Calculated properties

DFT (PBEsol) run on Nb-Pt compound NbPt3 [Pm-3m], fixed NbIr3 cell finished: calculated bandgap = 0.00 eV
hybrid DFT (HSE06) run on Na2In2Se3Te [C2] finished: calculated bandgap = 2.29 eV
DFT-LDA run on Zr4P2SeS3 [Pm] finished: calculated bandgap = 0.00 eV
optB88-vdW run on SiC [Imm2], at 5 GPa finished: calculated bandgap = 0.69 eV [experiment: SiC (4H, P63mc) at ambient pressure: band gap 3.3 eV]
r2SCAN+D4 run on BaSr3H4N4 [Imm2] finished: calculated bandgap = 1.65 eV
HISS run on Sn5SSe3Te [R3m], +1.5% uniaxial strain along [0001] finished: calculated bandgap = 0.33 eV
N12-SX run on Rb2ZnBr4 [I4/mmm] finished: calculated bandgap = 3.50 eV
optPBE-vdW run on La2PSe [P4/mmm], fixed La2AsSe cell finished: calculated bandgap = 0.00 eV
DFT-LDA run on Ni-Co-In compound Ni2CoIn3 [Cmmm], fixed Ni2AuIn3 cell finished: calculated bandgap = 0.00 eV
DD-r2SCANH run on AsSBr [P-1], at 4 gigapascals finished: calculated bandgap = 1.73 eV [experiment: AsSBr (phase not stated) at ambient pressure: optical gap 2.67 eV (absorption edge)]
BEEF-vdW run on Zr-Ta-Al compound ZrTaAl4 [F-43m] finished: calculated bandgap = 0.00 eV
hybrid DFT (HSE06) run on lithium iridium telluride (LiIrTe2) [P63/mmc] finished: calculated bandgap = 0.91 eV
hybrid DFT (HSE06) run on Ag3PO4 [P-3m1], uniaxial ε_[11-20] = +1%, ε⊥ = 0 finished: calculated bandgap = 1.70 eV
hybrid DFT (HSE06) run on lead tungsten oxide (PbWO3) [Pm-3m] finished: calculated bandgap = 0.00 eV
DFT (PBEsol) run on CsKAuCl [R3m] finished: calculated bandgap = 2.74 eV
B3PW91 run on beryllium cadmium selenide (BeCdSe2) [P-4m2], biaxial ε∥ = +1%, (001) plane finished: calculated bandgap = 2.83 eV
MS0 run on ZnPd2Cu [Fm-3m], on the lattice of MgPd2Cu finished: calculated bandgap = 0.00 eV
DFT (r2SCAN) run on Fe2P2O7 [C2/m] (remark: doubtful: the run may have ended in a false, metastable or unconverged electronic or spin state) finished: calculated bandgap = 0.35 eV
SG4 run on Cs2SeF2Cl4 [I4/mmm] finished: calculated bandgap = 2.64 eV
DFT (r2SCAN) run on niobium boride (NbB2) [R-3m] finished: calculated bandgap = 0.00 eV [experiment: NbB2 (P6/mmm): band gap 0 eV (a metal, no gap)]
hybrid DFT (HSE06) run on galena (PbS) [Fm-3m] finished: calculated bandgap = 0.79 eV [experiment: band gap 0.4 eV (298 K)]
SCAN run on Ti-In-Bi compound Ti6InBi [P-6m2] finished: calculated bandgap = 0.00 eV
hybrid DFT (HSE06) run on Sn4SiGe3Se12 [P1] finished: calculated bandgap = 1.56 eV
DFT (r2SCAN) run on HgCu4 [I4/m], +2% uniaxial strain along [110] finished: calculated bandgap = 0.00 eV
DFT (PBEsol) run on Mg-Ni-Cu compound Mg2NiCu3 [R-3m], fixed Mg2IrCu3 cell finished: calculated bandgap = 0.00 eV
r2SCAN+rVV10 run on manganese mercury telluride (Mn3HgTe4) [P1], +3% strain applied along the [010] axis finished: calculated bandgap = 1.33 eV
HISS run on beryllium magnesium oxide (BeMg2O3) [Imm2] finished: calculated bandgap = 6.90 eV
ωB97X run on magnesium zinc oxide (Mg2ZnO3) [P4/nmm], uniaxial ε_[100] = +3%, ε⊥ = 0 finished: calculated bandgap = 9.01 eV
vdW-DF-C09 run on zirconium tin platinum sulfide (ZrSnPtS6) [Cm] finished: calculated bandgap = 0.80 eV
BEEF-vdW run on CaIr2SiP [I4mm], fixed CaCo2SiP cell finished: calculated bandgap = 0.00 eV
HISS run on Sr-Cd-Al compound SrCdAl4 [Cmmm] finished: calculated bandgap = 0.00 eV
hybrid DFT (HSE06) run on BaAg2Pb2 [I4/mmm] finished: calculated bandgap = 0.00 eV